First-principles data

| compound | space group | case | method | remark | result | lab value |
|---|---|---|---|---|---|---|
| Se4 V5 | I4/m | vanadium-site copper (Cu_V) (7-fold site), substitution level 1/15 | DFT (r2SCAN) | - | DOS near EF (about ±0.4 eV) 0.680 states/eV per atom | - |
| Cu3 Pt2 | Pm | neutral platinum-on-copper antisite (PtCu) (site 1 of 6), 30 atoms/cell | DFT (r2SCAN) | - | DOS near EF (about ±0.4 eV) 0.580 states/eV per atom | - |
| MoIr2 | I41/amd | (101) surface, 7.6 Å film | DFT (r2SCAN) | - | E_surf 3.42 J/m² | - |
| D022 NbAl3 | I4/mmm | aluminum-site iron (FeAl) (site 2 of 2), substitution level 1/27 | SCAN+rVV10 | doubtful: it includes the strain energy of another functional's geometry | substitution energy 0.89 eV | - |
| Cs4 Pd1 Pt1 Te4 | C2/m | - | TM | - | average electron effective mass 0.73 m_0 | - |
| Ta2WGe6 | C222 | (001) surface, 6.7 Å film | SCAN+rVV10 | doubtful: it includes the strain energy of another functional's geometry | E_surf 2.07 J/m² | - |
| Fe1 Ru5 Sc6 | C2/m | - | HSE12s | - | DOS near EF (about ±0.4 eV) 0.462 states/eV per atom; spin polarization near the Fermi level -10.38 %; maximum site-projected spin moment 3.459 μB | - |
| H1 Nb1 Po2 | R3m | two-dimensional crystal, 3 monolayers | HSE06+D3 | - | calculated VBM–CBM gap 1.16 eV | - |
| Li3PSe4 | Pmn21 | - | BLYP | - | enthalpy of formation -0.88 eV atom⁻¹ | - |
| Bi2 Ca1 O6 Sr1 | R3 | - | DFT-PBEsol | - | average volume per atom 15.3 Å^3/atom | - |
| CuNb2O6 | P-1 | Au substituting for Cu, 1 in 4 | BLYP | not the ground state; doubtful: it includes the strain energy of another functional's geometry | substitution energy 1.44 eV | - |
| Al8 Ir1 Ni2 Pt1 Ru4 | Fmm2 | - | PET-OMat-S (machine-learned potential) | - | polycrystalline transverse sound velocity 3.413 km/s; ΘD (elastic) 476.8 K | - |
| Co3 Mn1 Pt3 Re2 V3 | P-1 | - | PBEsol+DMFT | - | calculated VBM–CBM gap 0.00 eV | - |
| Co5 Ta1 | Cmmm | (100) surface, thickness t = 5.3 Å | hybrid DFT (HSE06) | doubtful: it includes the strain energy of another functional's geometry | E_surf 1.84 J/m² | - |
| Hf1 S3 Se1 Zr1 | C2/m | two-dimensional crystal, 5 monolayers | MGGAC | doubtful | EA 5.46 eV | - |
| Cr1 Ir2 | P-62m | neutral iridium vacancy (VIr) (13-fold site), Cr-rich limit, 27-atom supercell | DFT (r2SCAN) | - | defect formation energy 2.44 eV | - |
| Ca1 Cl1 Cs2 I3 | Immm | - | SevenNet-l3i5 (machine-learned potential) | - | lowest zone-centre optic mode frequency (negative when imaginary) 13.30 1/cm | - |
| Ga1 Ir4 Mo1 Rh2 | P4/mmm | - | r²SCAN+D3(BJ) | - | average volume per atom 14.0 Å^3/atom | - |
| RuNi3Al4 | Cmmm | Au substituting for Ru, 1 in 4 | SevenNet-l3i5 (machine-learned potential) | - | substitution energy 1.60 eV | - |
| Al1 In1 N5 Y3 | Imm2 | - | DFT-PBEsol | doubtful | mean electronic dielectric constant ε∞ 9.642; directionally averaged long-wavelength refractive index 3.105 | - |
| Nb2PdSi2 | P4/mbm | (100) surface, 9.6 Å film | DFT (r2SCAN) | - | calculated VBM–CBM gap 0.00 eV | - |
| CmCl3 | P63/m | (0001) surface, thickness t = 10.3 Å | DFT (r2SCAN) | - | ionization energy 7.15 eV | - |
| scheelite-type RbO4I | - | (001) surface, thickness t = 12.9 Å | hybrid DFT (HSE06) | - | E_surf 0.13 J/m² | - |
| Cu2TeBr6 | R-3 | sheet, 2 layers | rVV10 | - | average electron effective mass 0.34 m_0 | - |
| Al3 Ga4 In1 N8 | Cm | neutral nitrogen vacancy (VN) (site 2 of 8), vs. pure elements, 32 atoms/cell | r²SCAN+rVV10 | doubtful: it includes the strain energy of another functional's geometry | defect formation energy 5.70 eV | - |
| B5N4P | Imm2 | neutral Li interstitial, 70-atom cell, from the pure elements | optB86b-vdW | doubtful: it includes the strain energy of another functional's geometry | defect formation energy 4.90 eV | - |
| Hf1 Nb1 O8 Ti2 | Cmmm | (100) surface, thickness t = 9.9 Å | HISS | - | calculated VBM–CBM gap 0.00 eV | - |
| C3 Hf6 N2 O1 | P-1 | neutral hafnium vacancy (VHf) (next to 3 C and 3 N), 36 atoms/cell | r²SCAN+SOC | - | DOS near EF (about ±0.4 eV) 0.201 states/eV per atom | - |
| Mg1 Pb2 Se3 | P-3m1 | (10-10) surface, thickness t = 10.8 Å | SG4 | - | ionization energy 4.35 eV | - |
| Ir8Si3Ge | Pm | - | HSEsol+SOC | - | DOS near EF (about ±0.4 eV) 0.361 states/eV per atom | - |
| Ni1 Sc1 Sn1 | F-43m | - | DFT-PBEsol | - | average volume per atom 18.8 Å^3/atom | Ni1 Sc1 Sn1 (Pnma): volume 18.03 Å³/atom (diffraction) |
| Ga2 In2 S5 Se1 | C2 | (100) surface, thickness t = 13.9 Å | DFT-PBEsol | doubtful: the cells may differ in a second way, such as a distortion that only some of them made, so their differences needn't come from the stated change | calculated VBM–CBM gap 0.79 eV | - |